Computed values

PBEsol run on Ge₃Si in R3m, #160 (remark: doubtful: it includes the strain energy of another functional's geometry) finished: formation energy = 0.0 eV/atom
PBE run on NaYZr2O6 in Amm2, at 1.5 GPa finished: cell length a = 8.263 Å, lattice constant b = 5.722 Å, c = 5.960 Å, crystallographic density Dx = 4.600 g cm⁻³, mean NN distance = 2.088 Å, shortest Na–neighbor distance in the first coordination shell = 2.412 Å
PBEsol run on GaB₂N₂P in P3m1, #156 finished: crystallographic density Dx = 4.299 g cm⁻³, mean NN distance = 1.749 Å, cell length a = 3.005 Å, c = 7.423 Å, mean Ga-site bond distance (CN = 4) = 1.901 Å
LDA run on SnHfO3 in R-3 finished: atomic volume = 16 Å3/atom
Stillinger-Weber (force field) run on ZnCd₃S₄ in Cm, #8 finished: atomic volume = 23 Å3/atom
r²SCAN run on SnSe (tin(II) selenide), two-dimensional (2D) nanosheet, -1% biaxial strain in its plane (remark: doubtful: it relaxed to a cell whose proportions differ from the given one's by over 8%) finished: energy difference ΔE with respect to the unstrained lattice = 1.395 meV/atom, average in-plane stress (tensile positive) = -0.468 N/m
PBE run on beta-manganese(II) pyrovanadate, +3% uniaxial strain along [100], other dimensions held finished: hole effective mass mh* harmonically averaged over directions = 1.012 m₀, highest spin magnetic moment among all atomic sites = 4.299 μ_B, energy difference ΔE with respect to the unstrained lattice = 3.406 meV/atom, σ (uniaxial, tension positive) = 2.889 GPa [experimental value: unstrained Mn2V2O7 (alpha, triclinic, P-1): ordered moment = 5.19 μB (single crystal, for Mn, 4 K, single-crystal neutron diffraction refinement)]
EAM (force field) run on AgCo₂ in I4/mcm, #140 (remark: without LO-TO splitting) finished: ω_max(Γ) = 296 1/cm
PBE run on MgSnN₂ (magnesium tin nitride) in P3m1, #156 finished: B0 = 114 GPa
PBE run on zircon-type yttrium orthoarsenate in I4₁/amd, #141, +1.6% uniaxial strain along [100] finished: c = 6.335 Å, crystallographic density Dx = 4.604 g cm⁻³, mean NN distance = 1.822 Å, shortest Y–neighbor distance in the first coordination shell = 2.323 Å, longest Y bond length in the first coordination shell = 2.424 Å, mean lateral strain ε_lat = -0.253 % [experimental value: unstrained YAsO4 (chernovite (zircon type), I41/amd): density = 4.85 g/cm³; unstrained YAsO4 (tetragonal, I41/amd): c = 6.282 Å]
PET-MAD-S 1.6 (machine-learned potential) run on CuIn2AsS2 in I-4m2, on the lattice of CuIn2SbS2 finished: wavenumber of the lowest-lying optical phonon at the Brillouin zone centre (negative if imaginary) = 56.43 1/cm
SevenNet-l3i5 (machine-learned potential) run on AgLiTa2O6 in R3 (remark: without LO-TO splitting) finished: ω_max(Γ) = 885 1/cm
PBE run on HfPbSc₂O₆ in Pmn2₁, #31 finished: atomic volume = 13 Å3/atom
SevenNet-0 (machine-learned potential) run on CePdGa6 in P4/mmm, -2% biaxial strain in the (100) plane finished: atomic volume = 19 Å3/atom
PBE run on In₄ClSe₂S in Cm, #8 finished: crystallographic density Dx = 4.878 g cm⁻³, mean NN distance = 2.788 Å, cell length a = 11.43 Å, lattice constant b = 6.873 Å, c = 8.235 Å, conventional unit cell angle β = 133.9 °
PBEsol run on AlIn₂N₃ in Immm, #71, on the lattice of Sc2AlN3 finished: arithmetic mean of the Voigt and Reuss shear moduli = 157.1 GPa, E_Hill = 398.7 GPa, ν_VRH = 0.269, polycrystalline longitudinal sound velocity = 7.878 km s⁻¹, polycrystalline transverse sound velocity = 4.430 km s⁻¹
HSEsol run on Ti₂SnBaO₆ in Pmm2, #25 finished: calculated bandgap energy = 2.9 eV
r²SCAN+D3(BJ) run on monoclinic indium(II) selenide in C2/m, #12 finished: atomic volume = 27 Å3/atom
PET-OMat-S (machine-learned potential) run on AlGa₄InN₆ in P3m1, #156 finished: formation energy = -0.5 eV/atom
BKS (force field) run on alpha-quartz silicon(IV) oxide, -1.2% uniaxial strain along [0001] finished: energy difference ΔE with respect to the unstrained lattice = 0.603 meV/atom, σ (uniaxial, tension positive) = -1.260 GPa
PBE run on hcp Fe in P63/mmc (remark: doubtful) finished: atomic volume = 10 Å3/atom [experimental value: Fe (Im-3m): volume = 11.78 Å³/atom (diffraction)]
PET-OMat-S (machine-learned potential) run on SnHg₄Se₅ in I4/mmm, #139 finished: C44 = 17.46 GPa, ν_VRH = 0.339, polycrystalline longitudinal sound velocity = 2.938 km s⁻¹, polycrystalline transverse sound velocity = 1.449 km s⁻¹, Debye temperature from elastic constants = 165.4 K
rigid-ion Morse (force field) run on TiZrSr₂O₆ in P4mm, #99, at 4 GPa (remark: doubtful) finished: atomic volume = 13 Å3/atom
MEAM (force field) run on delta-Pd2Al3 in P-3m1, +3% biaxial strain in the (11-20) plane finished: atomic volume = 15 Å3/atom